DFT results

According to PBE0, ZrB12 in Fm-3m has a bulk modulus of 247 GPa. Experiment gives ZrB12 (Fm-3m) a bulk modulus of 234 GPa (from elastic constants measured at low temperature).

At the r2SCAN+D3 level, 7M weberite Ca2O7Ta2 shows a lattice constant a of 12.682 Å, a lattice constant b of 7.356 Å, a lattice constant c of 42.363 Å and a cell angle β of 95.68 degrees.

At the r²SCAN level, BaHgS2 in No. 26 shows a computed band gap of 1.47 eV.

According to r²SCAN, CSnTi2 MAX phase in No. 194 has an isotropic shear modulus of 100 GPa, an isotropic Young's modulus of 245 GPa, an isotropic Poisson's ratio of 0.221, an elastic constant C11 of 280 GPa, an elastic constant C12 of 86.8 GPa and an elastic constant C13 of 75.6 GPa. Experimentally, it has a shear modulus of 83.9 GPa, a Young's modulus of 207.4 GPa and a Poisson's ratio of 0.24.